DFT results

Q: What does PET-OMat-S (machine-learned potential) give for magnesium mercury sulfide (Mg<sub>2</sub>HgS<sub>3</sub>) (space group No. 43)?
A: The volume is 24 Å³ per atom.

Task: estimate the DFT-PBEsol result for Ti<sub>4</sub>Nb<sub>2</sub>CN<sub>5</sub> (space group No. 12).
Answer: volume 10 Å³ per atom

Q: What does DFT-PBEsol give for Ta<sub>2</sub>MnIn intermetallic (space group No. 123)?
A: The volume is 17 Å³ per atom.

Q: What does r2SCAN+SOC give for LaScAgGa intermetallic (space group No. 216)?
A: The volume is 24 Å³ per atom.

Task: estimate the DFT-r2SCAN result for SrAgO2 (space group P4/mmm).
Answer: volume 15 Å³ per atom

Q: What does MACE-MPA-0 (machine-learned potential) give for platinum zinc silicide (Pt<sub>2</sub>ZnSi) (space group No. 11)?
A: The volume is 16 Å³ per atom.

Q: What does optB86b-vdW give for Hg<sub>3</sub>InGa<sub>2</sub>Te<sub>3</sub>I<sub>3</sub> (space group No. 157)?
A: The volume is 35 Å³ per atom.

Task: estimate the DFT-PBEsol result for calcium oxide (CaO<sub>2</sub>) (space group No. 71).
Answer: volume 12 Å³ per atom

Q: What does DFT-r2SCAN give for CaAu3Zn3 (space group P63/m)?
A: The volume is 18 Å³ per atom.

Task: estimate the DFT-HSE06 result for Sr<sub>2</sub>Pd<sub>3</sub>ZnAlGa<sub>3</sub> (space group No. 8).
Answer: volume 20 Å³ per atom

Task: estimate the DFT-PBEsol result for lead chromium rhenium oxide (Pb<sub>2</sub>CrReO<sub>6</sub>) (space group No. 225) (remark: doubtful).
Answer: volume 12 Å³ per atom

Task: estimate the r2SCAN-L result for Sc<sub>2</sub>PN (space group No. 123).
Answer: volume 15 Å³ per atom

Task: estimate the DFT-PBEsol result for BaSr<sub>2</sub>Cu intermetallic (space group No. 166).
Answer: volume 44 Å³ per atom

Q: What does MACE-MPA-0 (machine-learned potential) give for Hf2ZrCu5 (space group I4/mmm)?
A: The volume is 16 Å³ per atom.

Task: estimate the DFT-PBEsol result for La<sub>3</sub>Pd intermetallic (space group No. 63).
Answer: volume 29 Å³ per atom

In experiments on NaBeSb (P63/mmc), the volume is 23.10 Å³/atom (diffraction).
Task: estimate the DFT-r2SCAN result for sodium beryllium antimonide (NaBeSb) (space group No. 194).
Answer: volume 23 Å³ per atom

Task: estimate the SevenNet-l3i5 (machine-learned potential) result for Ni<sub>3</sub>Au<sub>2</sub>CuSn<sub>6</sub> intermetallic (space group No. 162).
Answer: volume 20 Å³ per atom

Q: What does DFT-r2SCAN give for CuNi5In2 (space group Amm2)?
A: The volume is 13 Å³ per atom.

Task: estimate the DFT-r2SCAN result for strontium calcium zinc oxide (SrCaZn<sub>2</sub>O<sub>4</sub>) (space group No. 31).
Answer: volume 13 Å³ per atom

Task: estimate the DFT-PBEsol result for niobium nickel silicide (NbNi<sub>2</sub>Si<sub>2</sub>) (space group No. 139).
Answer: volume 13 Å³ per atom

Q: What does r2SCAN+SOC give for Sr5CaZn6 (space group Cmmm)?
A: The volume is 29 Å³ per atom.

Experiment gives MgInBr3 (Pnma) a volume of 28.69 Å³/atom (diffraction).
Q: What does PET-OMAD-S (machine-learned potential) give for magnesium indium bromide (MgInBr<sub>3</sub>) (space group No. 62)?
A: The volume is 28 Å³ per atom.

Q: What does DFT-PBEsol give for Sn3TeSe3 (space group P21/m)?
A: The volume is 29 Å³ per atom.

Q: What does DFT-r2SCAN give for Nb3C2 (space group R-3c)?
A: The volume is 13 Å³ per atom.

Task: estimate the PET-OMat-S (machine-learned potential) result for NbCu2 (space group Immm) (remark: doubtful: it relaxed to a cell whose proportions differ from the given one's by over 8%).
Answer: volume 14 Å³ per atom

Task: estimate the DFT-r2SCAN result for Fe3Ni7 (space group C2/m).
Answer: volume 11 Å³ per atom

Task: estimate the PET-OMat-S (machine-learned potential) result for Li2BaCd2Ge2 (space group C2/m).
Answer: volume 23 Å³ per atom

Task: estimate the DFT-r2SCAN result for PtCu<sub>4</sub>Ga intermetallic (space group No. 164).
Answer: volume 13 Å³ per atom

Task: estimate the DFT-PBEsol result for Ag12In2Sn (space group I4/m).
Answer: volume 18 Å³ per atom

Task: estimate the SevenNet-0 (machine-learned potential) result for Pb<sub>3</sub>SeTe<sub>2</sub> (space group No. 71).
Answer: volume 34 Å³ per atom

Q: What does DFT-r2SCAN give for scandium tin telluride (Sc<sub>7</sub>Sn<sub>2</sub>Te<sub>2</sub>) (space group No. 44)?
A: The volume is 24 Å³ per atom.

Q: What does SevenNet-l3i5 (machine-learned potential) give for RbKSc2As2O (space group I4mm)?
A: The volume is 24 Å³ per atom.